Computed values

[revPBE] LiZn₂ in #191: volume = 15.6 Å³ per atom
[PBE] GaInAsSb in #12, at 4 gigapascals: volume = 22.8 Å³ per atom
[r2SCAN] B2 AuZn: volume = 15.8 Å³ per atom [experiment: volume 15.58 Å³/atom (diffraction)]
[PBE+D3(BJ)] ordered Zr₀.₅Ti₀.₅I₄ in #5, under biaxial strain of -1.5% in the (100) plane: volume = 36.8 Å³ per atom
[SevenNet-l3i5 (machine-learned potential)] baddeleyite-type TaNO: volume = 10.9 Å³ per atom [experiment: volume 10.76 Å³/atom (diffraction)]
[PET-OMAD-S (machine-learned potential)] TiNbN₂ in #187, +1% [0001] uniaxial strain: volume = 9.9 Å³ per atom
[MACE-MPA-0 (machine-learned potential)] Ti in #229: volume = 17.0 Å³ per atom [experiment: volume 17.68 Å³/atom (298 K, diffraction)]
[PBE] Na₂MnCoAs₂ in #115 (remark: doubtful): volume = 18.6 Å³ per atom
[PBEsol] Ag₃Cd in #194, -0.75% [0001] uniaxial strain: volume = 17.3 Å³ per atom
[SevenNet-l3i5 (machine-learned potential)] VCrSe₂ in #12 (remark: doubtful): volume = 18.1 Å³ per atom
[PET-OMat-S (machine-learned potential)] ordered CdSe₀.₈Te₀.₂ in #12: volume = 24.8 Å³ per atom
[MACE-MPA-0 (machine-learned potential)] Nb₂MoVO₈ in #6, -1% [100] uniaxial strain (remark: doubtful: it relaxed to a cell whose proportions differ from the given one's by over 8%): volume = 12.2 Å³ per atom
[PET-MAD-S 1.6 (machine-learned potential)] RbPb₂PBr₂ in #187, under biaxial strain of +1% in the (0001) plane: volume = 32.7 Å³ per atom
[PET-OMat-S (machine-learned potential)] Ta2NbGe6 in C222: volume = 16.5 Å³ per atom
[PBE+U] AgPtMnF₆ in #9: volume = 14.6 Å³ per atom
[PBEsol] Ti₂TaNbRu₄ in #123: volume = 14.8 Å³ per atom
[PBE] Hf₃NbO₈ in #121, -1% [001] uniaxial strain: volume = 11.1 Å³ per atom
[PBEsol] Hf₂ZrMoN₄ in #187, P6̄m2 site ordering, fraction of unlike pairs = 0%: volume = 11.4 Å³ per atom
[SevenNet-l3i5 (machine-learned potential)] CaCuPbO₄ in #107: volume = 12.7 Å³ per atom
[EAM (force field)] NiPd in #166: volume = 13.2 Å³ per atom
[r2SCAN] SnGeSi6 in P-42m, at 2 GPa: volume = 21.6 Å³ per atom
[PBEsol] TiSi in #225: volume = 16.0 Å³ per atom
[PBE+U] Eu5Co2C6 in R-3m: volume = 17.6 Å³ per atom
[rSCAN] GaN: volume = 11.7 Å³ per atom [experiment: volume 11.52 Å³/atom (diffraction)]